First-principles data

orthorhombic MgCd2Se3 in #36, (001) biaxial strain, ε = +1%
functional: DFT-HSE06
remark: without LO-TO splitting
highest Γ-point phonon frequency: 272 cm⁻¹

orthorhombic SnPbSeTe in #31
functional: r²SCAN+rVV10
remark: without LO-TO splitting
highest Γ-point phonon frequency: 179 cm⁻¹

cubic In3GaP4 in #215
functional: DFT-r2SCAN
remark: without LO-TO splitting
highest Γ-point phonon frequency: 335 cm⁻¹

CoNiGeSi in Pmc21
functional: SevenNet-0 (machine-learned potential)
remark: without LO-TO splitting
highest Γ-point phonon frequency: 357 cm⁻¹

monoclinic SrTeO4 (strontium tellurate) in #13
functional: DFT-PBEsol
remark: without LO-TO splitting
highest Γ-point phonon frequency: 767 cm⁻¹

monoclinic Y2Br4ICl in #8
functional: MACE-MPA-0+D3(BJ) (machine-learned potential)
remark: without LO-TO splitting
highest Γ-point phonon frequency: 245 cm⁻¹

trigonal Sn2Zn4SeTe5 in #156
functional: DFT-PBEsol
remark: without LO-TO splitting
highest Γ-point phonon frequency: 158 cm⁻¹

tetragonal MgCuZn2Se4 in #121, in the MgAgZn2Se4 lattice
functional: DFT-r2SCAN
remark: without LO-TO splitting
highest Γ-point phonon frequency: 248 cm⁻¹

cubic Ca6ZrSe8 in #225, (001) biaxial strain, ε = -2.25%
functional: DFT-HSE06
remark: without LO-TO splitting
highest Γ-point phonon frequency: 275 cm⁻¹

rhombohedral HgCd3S3Se in #160
functional: B3LYP
remark: without LO-TO splitting
highest Γ-point phonon frequency: 281 cm⁻¹

tetragonal MgRh2Si in #123
functional: DFT-PBEsol
remark: without LO-TO splitting
highest Γ-point phonon frequency: 383 cm⁻¹

KIn3Br4 in Cmmm
functional: DFT-PBEsol
remark: without LO-TO splitting
highest Γ-point phonon frequency: 120 cm⁻¹

magnesium scandium selenide spinel
functional: MACE-MPA-0 (machine-learned potential)
remark: without LO-TO splitting
highest Γ-point phonon frequency: 273 cm⁻¹

trigonal Zr2PtS2Se4 in #156
functional: r²SCAN+rVV10
remark: without LO-TO splitting
highest Γ-point phonon frequency: 323 cm⁻¹

Ca4Zn in I4/mmm
functional: DFT-PBEsol
remark: without LO-TO splitting
highest Γ-point phonon frequency: 178 cm⁻¹

trigonal NaLiCdO2 in #156
functional: DFT-PBEsol
remark: without LO-TO splitting
highest Γ-point phonon frequency: 490 cm⁻¹

orthorhombic CaLaRhCu in #38
functional: DFT-r2SCAN
remark: without LO-TO splitting
highest Γ-point phonon frequency: 183 cm⁻¹

hexagonal NaBrF2 in #194, pressurized to 12 GPa
functional: PET-OMAD-S (machine-learned potential)
remark: without LO-TO splitting
highest Γ-point phonon frequency: 594 cm⁻¹

LiMoOsAl in F-43m, +2.4% biaxial strain in the (001) plane, other dimensions held
functional: DFT-PBEsol
remark: without LO-TO splitting
highest Γ-point phonon frequency: 451 cm⁻¹

tetragonal KCuCl2 in #122
functional: DFT-HSE06
remark: without LO-TO splitting
highest Γ-point phonon frequency: 245 cm⁻¹

triclinic HgHI in #1
functional: rVV10
remark: without LO-TO splitting
highest Γ-point phonon frequency: 4260 cm⁻¹

tetragonal ZnAl2Se4 (zinc aluminum selenide) in #121
functional: PET-MAD-S 1.6+D3(BJ) (machine-learned potential)
remark: without LO-TO splitting
highest Γ-point phonon frequency: 416 cm⁻¹

Ta3ZrW2 in P4/mmm, +3% uniaxial strain along [001], other dimensions held
functional: DFT-r2SCAN
remark: without LO-TO splitting
highest Γ-point phonon frequency: 181 cm⁻¹

rhombohedral Sc2Al3Ge in #166
functional: DFT-HSE06
remark: without LO-TO splitting
highest Γ-point phonon frequency: 454 cm⁻¹

rhombohedral Ti3Mg2 in #166, (0001) biaxial strain, ε = -2.4%
functional: DFT-r2SCAN
remark: without LO-TO splitting
highest Γ-point phonon frequency: 320 cm⁻¹

rhombohedral Ga2PSb in #160, (0001) biaxial strain, ε = -1.2%
functional: MACE-MPA-0 (machine-learned potential)
remark: without LO-TO splitting
highest Γ-point phonon frequency: 356 cm⁻¹

Nb5Mo in Cmmm, -1.2% uniaxial strain along [010]
functional: DFT-r2SCAN
remark: without LO-TO splitting
highest Γ-point phonon frequency: 232 cm⁻¹

orthorhombic CdZn4Se4Te in #44, pressurized to 1 GPa
functional: DFT-r2SCAN
remark: without LO-TO splitting
highest Γ-point phonon frequency: 232 cm⁻¹

Nb2Pd in I4/mcm, -0.8% biaxial strain in the (001) plane
functional: DFT-HSE06
remark: without LO-TO splitting
highest Γ-point phonon frequency: 310 cm⁻¹

Mg3HgSe4 in Cmmm
functional: SevenNet-l3i5 (machine-learned potential)
remark: without LO-TO splitting
highest Γ-point phonon frequency: 249 cm⁻¹

orthorhombic AgCNS in #58, (001) biaxial strain, ε = -0.75%
functional: DFT-HSE06
remark: without LO-TO splitting
highest Γ-point phonon frequency: 2253 cm⁻¹
measured: unstrained AgCNS (C2/c): highest zone-centre phonon = 2150 cm⁻¹ (powder, Raman)

tetragonal YNbO4 (yttrium niobate) in #141, sheared by +1.5% between the [100] and [001] axes
functional: DFT-r2SCAN
remark: without LO-TO splitting
highest Γ-point phonon frequency: 908 cm⁻¹
measured: unstrained YNbO4 (M fergusonite (monoclinic), C2/c): highest zone-centre phonon = 832 cm⁻¹ (Raman-active modes only, Raman spectroscopy)